Calculated properties

- ordered GeS₀.₂₅Se₀.₇₅ in Pm, (001) plane strained biaxially by -2.4%: rev-vdW-DF2 atomic volume 21.9 Å³/atom
- TaSb₂PO₁₀ in Amm2: PET-OMat-S (machine-learned potential) atomic volume 15.1 Å³/atom
- ordered Ta₀.₂₅Nb₀.₇₅C in Imm2: revPBE atomic volume 11.8 Å³/atom
- corundum-type indium sesquioxide, (0001) plane strained biaxially by +2%: PET-OMat-S+D3(BJ) (machine-learned potential) atomic volume 13.3 Å³/atom; vs measured: unstrained In2O3 (R-3c): volume 12.61 Å³/atom (diffraction)
- PdSe in P63/mmc: DFT-PBE atomic volume 18.7 Å³/atom; vs measured: PdSe (P42/mbc): volume 19.50 Å³/atom (153 K, diffraction)
- Ga2AlN3 in P3m1, +2% biaxial strain in the (0001) plane: DFT-PBEsol atomic volume 11.4 Å³/atom
- SnBiAu₂ in P-6m2: DFT-PBEsol atomic volume 23.9 Å³/atom
- Si2SnGe in P31m, -1% biaxial strain in the (0001) plane: GFN1-xTB (tight binding) atomic volume 24.5 Å³/atom
- CdLaLiP₂ in Pmmm, at 10 GPa: DFT-PBE atomic volume 18.0 Å³/atom
- GeSi₂N₄ in Pm: PET-OMAD-S (machine-learned potential) atomic volume 11.1 Å³/atom
- antifluorite lithium telluride, at 4 GPa: DFT (r2SCAN) atomic volume 20.5 Å³/atom; vs measured: Li2Te (Fm-3m) at ambient pressure: volume 22.93 Å³/atom (diffraction)
- ScMnLa₂O₆ in P4/mmm, at 3 GPa: DFT-PBEsol atomic volume 12.0 Å³/atom
- Cd₄SSe₂Te in P3m1, (0001) plane strained biaxially by -0.75%: Stillinger-Weber (force field) atomic volume 28.1 Å³/atom
- Ca₂K₂AsSb in P4mm: LAK atomic volume 36.4 Å³/atom
- MgI2 in R-3m, -1.6% biaxial strain in the (0001) plane: SevenNet-l3i5+D3(BJ) (machine-learned potential) atomic volume 33.1 Å³/atom; vs measured: unstrained MgI2 (P-3m1): volume 34.18 Å³/atom (150 K, diffraction)
- InSb in P4/mmm, at 1.5 GPa: DFT-PBE atomic volume 28.8 Å³/atom; vs measured: InSb (F-43m) at ambient pressure: volume 34.12 Å³/atom (diffraction)
- Ti₂MgO₄ in Fd-3m, (001) plane strained biaxially by -2.4%: DFT-PBE atomic volume 10.9 Å³/atom
- PtNiAl2 in P21, +1.6% biaxial strain in the (010) plane: DFT-PBEsol atomic volume 13.6 Å³/atom
- ordered Hf₀.₇₅Ti₀.₂₅N in Cmmm, (100) plane strained biaxially by +2%: DFT-PBE atomic volume 11.5 Å³/atom
- Zn₄CdMg₃O₈ in Pm: MACE-MPA-0+D3(BJ) (machine-learned potential) atomic volume 12.5 Å³/atom
- TaNbC2 in R-3m: DFT-PBEsol atomic volume 11.0 Å³/atom
- alpha-Zr in P63/mmc: DFT (r2SCAN) atomic volume 23.5 Å³/atom; vs measured: volume 23.28 Å³/atom (diffraction)
- Li2TaVN4 in C2/m: DFT-PBE atomic volume 9.8 Å³/atom
- Cu2InAlO4 in Imm2: SevenNet-l3i5+D3(BJ) (machine-learned potential) atomic volume 11.9 Å³/atom